Simulation summary

DFT-PBE run on scandium nitride, (001)-cut slab, thickness of about 11 Å, with substitution of the outermost Sc by Al finished: calculated minimum vertical band gap = 0.334 eV
HSE06@PBE run on MoWS4 (Cm) finished: calculated minimum vertical band gap = 2.144 eV; vs experiment: MoWS4 (alloy, P63/mmc): smallest direct gap = 1.92 eV (80 K, reflectance)
rev-vdW-DF2 run on MoWO6 (Pmc21) finished: calculated minimum vertical band gap = 2.299 eV
DFT-PBEsol run on (11-20) Zn3SSeTe surface (P3m1), slab thickness = 4.0 Å finished: calculated minimum vertical band gap = 2.565 eV
DFT-r2SCAN run on Hf2TiSe6 (R-3), sheet, 1 layer finished: calculated minimum vertical band gap = 0.831 eV
HSE06@PBE run on (110) Ga2InP3 surface (Cmc21), slab thickness = 3.9 Å finished: calculated minimum vertical band gap = 3.090 eV
HSE06@PBE run on corundum-type indium oxide finished: calculated minimum vertical band gap = 2.404 eV; vs experiment: In2O3 (cubic bixbyite, Ia-3): band gap = 2.7 eV (single crystal, photoemission)
AM05 run on lutetium niobate (P2/c) finished: calculated minimum vertical band gap = 3.526 eV
HSE06@PBE run on ZnMgI4 (P2/m) finished: calculated minimum vertical band gap = 3.283 eV
DFT-HSE06 run on GaInSe2 (P3m1), two-dimensional crystal, N = 4 layers finished: calculated minimum vertical band gap = 1.384 eV
DFT-PBE run on GeSiC2 (I-42d), (110) surface, 9.5 Å film, hydrogen-capped finished: calculated minimum vertical band gap = 2.180 eV
DFT (LDA) run on (11-20) Al2GaIn2As5 surface (R3m), slab thickness = 4.2 Å finished: calculated minimum vertical band gap = 1.798 eV
HSE06@PBE run on ilmenite-type magnesium metagermanate (R-3) finished: calculated minimum vertical band gap = 5.827 eV; vs experiment: MgGeO3 (Pbca): optical gap = 5.68 eV (polycrystal, 295 K, diffuse reflectance)
HSEsol run on tetradymite (Bi2Te2S) (R-3m) finished: calculated minimum vertical band gap = 0.651 eV; vs experiment: band gap = 0.22 eV (polycrystal, from the Seebeck coefficient against temperature)
PBE+D3 run on (100) theta-alumina surface, slab thickness = 11.6 Å finished: calculated minimum vertical band gap = 4.548 eV; vs experiment: bulk Al2O3 (sapphire, R-3c): band gap = 9.0 eV (300 K)
r2SCAN+rVV10 run on tantalum pentoxide (Cmmm) finished: calculated minimum vertical band gap = 3.294 eV; vs experiment: Ta2O5 (Amm2): band gap = 4.0 eV (powder, diffuse reflectance)